Simulation summary

| crystal | symmetry | system | functional | remark | result | measured |
|---|---|---|---|---|---|---|
| Ni$_2$S | No. 63 | - | rVV10 | - | volume per atom 14.8 Å^3/atom | - |
| La$_3$Cu | No. 62 | - | PBEsol | - | volume per atom 29.2 Å^3/atom | - |
| Nb$_2$MnIn | No. 123 | biaxially strained by -0.5% in the (001) plane | r2SCAN | - | perpendicular strain ε$_⊥$ along the (001) normal 0.369 % | - |
| Ta2NbN3 | P-6 | - | PET-OMat-S (machine-learned potential) | - | K$_0$ 299 GPa | - |
| MgGa$_2$HfO$_6$ | No. 146 | - | HSE06 | doubtful: it includes the strain energy of another functional's geometry | formation energy from the elements -2.63 eV atom⁻¹ | - |
| Sr$_3$GeH$_2$ | No. 63 | - | PBEsol | without LO-TO splitting | highest phonon wavenumber at q = 0 (without LO–TO splitting) 1001 1/cm | - |
| GdCoC$_2$ | No. 9 | - | HSE06 | - | net magnetic moment μ 1.75 μ_B/atom | - |
| La$_4$SnPTe$_2$ | No. 10 | - | MACE-MPA-0 (machine-learned potential) | without LO-TO splitting | highest phonon wavenumber at q = 0 (without LO–TO splitting) 197 1/cm | - |
| LaRu$_2$Zn$_2$C | No. 123 | - | mBEEF | - | volume per atom 15.8 Å^3/atom | - |
| L12 Ni$_3$Sn | - | biaxially strained by +1% in the (001) plane | SevenNet-l3i5 (machine-learned potential) | - | volume per atom 13.0 Å^3/atom | unstrained Ni3Sn (Pm-3m): volume 13.03 Å³/atom (diffraction) |
| Zr$_2$CoPtCu$_2$In$_2$ | No. 115 | - | PBEsol | - | computed band gap E$_g$ 0.00 eV | - |
| NaTiSe$_4$ | No. 14 | biaxially strained by +2% in the (010) plane | r2SCAN | - | strain energy per atom 3.348 meV/atom; mean in-plane stress (negative in compression) 1.066 GPa | - |
| SrNiCuSi | No. 160 | - | rSCAN | - | computed band gap E$_g$ 0.00 eV | - |
| CsUO$_3$Br | No. 11 | uniaxial strain ε = +3% along [010] | DD-r2SCANH | - | computed band gap E$_g$ 4.90 eV | - |
| CaSrSTe | No. 160 | - | HSE06 | - | K$_0$ 44 GPa | - |
| Mn$_2$FeNi$_6$ | No. 12 | - | PBEsol | - | near-Fermi-level density of states (DOS, window half-width ≈ 0.2 eV) 1.409 states/eV per atom; spin polarisation of the electronic states near the Fermi level 8.40 %; largest local spin magnetic moment μ$_{spin}$ 2.693 μB | - |
| La$_3$TeO$_3$ | No. 148 | - | PBEsol | - | near-Fermi-level density of states (DOS, window half-width ≈ 0.4 eV) 0.432 states/eV per atom | - |
| V$_6$NiP | No. 200 | - | HISS | - | computed band gap E$_g$ 0.00 eV | - |
| fcc Rn | - | - | MS2 | - | computed band gap E$_g$ 5.53 eV | - |
| Ge3SeTe2 | Pmmn | +2% biaxial strain in the (100) plane | HSE06 | - | computed minimum direct band gap 0.872 eV; strain energy per atom 3.276 meV/atom; mean in-plane stress (negative in compression) 1.059 GPa | - |
| Sr$_6$Al$_2$O | No. 225 | - | WC | - | computed band gap E$_g$ 0.00 eV | - |
| HfTiNi2Si2 | R3m | - | PBEsol | doubtful | directionally averaged hole effective mass (harmonic mean) 0.930 mₑ | - |
| ZrTaNi2Ge4 | P4mm | +3.6% shear strain between [001] and [100] | PBEsol+DMFT | - | largest lasting magnetic moment of any d shell in the paramagnetic regime 0.150 μB; largest instantaneous d-shell moment m$_{inst}$ 1.003 μB; m*/m$_{band}$ 1.236 | - |
| ScGaAl2N4 | Pm | Pm order with 62% unlike pairs | r2SCAN | - | ΔE relative to the Pm ordered structure (46% unlike pairs) -16.47 meV/atom | - |